Computed values

Task: estimate the DFT-PBEsol result for SrMgSb (I4/mmm, no. 139).
Answer: atomic volume 29 Å³/atom

Task: estimate the optB88-vdW result for TiMoN2 (P312).
Answer: atomic volume 10 Å³/atom

Q: What does DFT-PBEsol give for CaMg2Cd2 (I4/mmm, no. 139)?
A: The atomic volume is 25 Å³/atom.

Q: What does SG4 give for Pb3Sn3S2Se4 (P-3m1, no. 164) ([1-100] axis strained uniaxially by +1.5%)?
A: The atomic volume is 26 Å³/atom.

Q: What does DFT-HSE06 give for TiTa4Mo (C2/m, no. 12) ([100] axis strained uniaxially by +0.75%)?
A: The atomic volume is 18 Å³/atom.

Task: estimate the GFN1-xTB (tight binding) result for Si7C (I-42m, no. 121) (at 2.5 gigapascals).
Answer: atomic volume 18 Å³/atom

Q: What does PET-OMat-S (machine-learned potential) give for CdZrCu4 (F-43m)?
A: The atomic volume is 15 Å³/atom.

Measurements on unstrained WO3 (P21/c) find a volume of 13.24 Å³/atom (diffraction).
Task: estimate the DFT-HSE06 result for WO3 (Pbcn) (-1% uniaxial strain along [100]).
Answer: atomic volume 14 Å³/atom

Q: What does DFT-r2SCAN give for ordered Hg0.4Zn0.6S0.4Te0.6 (R3m, no. 160)?
A: The atomic volume is 27 Å³/atom.

Q: What does DFT-HSE06 give for TiMoGe2 (Imm2, no. 44)?
A: The atomic volume is 15 Å³/atom.

Task: estimate the DFT-HSE06 result for Nb2Ag (C2/m, no. 12).
Answer: atomic volume 18 Å³/atom

Q: What does DFT-PBEsol give for α-Mg2C3?
A: The atomic volume is 12 Å³/atom.

Q: What does HISS give for Cs2MoF5 (P4/mmm, no. 123) (remark: not the ground state)?
A: The atomic volume is 23 Å³/atom.

Task: estimate the SevenNet-l3i5 (machine-learned potential) result for LaInSe2 (R3m).
Answer: atomic volume 33 Å³/atom

Task: estimate the PET-OMat-S (machine-learned potential) result for CuCdSn2Sb4 (I-4).
Answer: atomic volume 33 Å³/atom

Q: What does PBEsol+U give for ordered ZnGe0.5Si0.5P2 (I-4, no. 82)?
A: The atomic volume is 19 Å³/atom.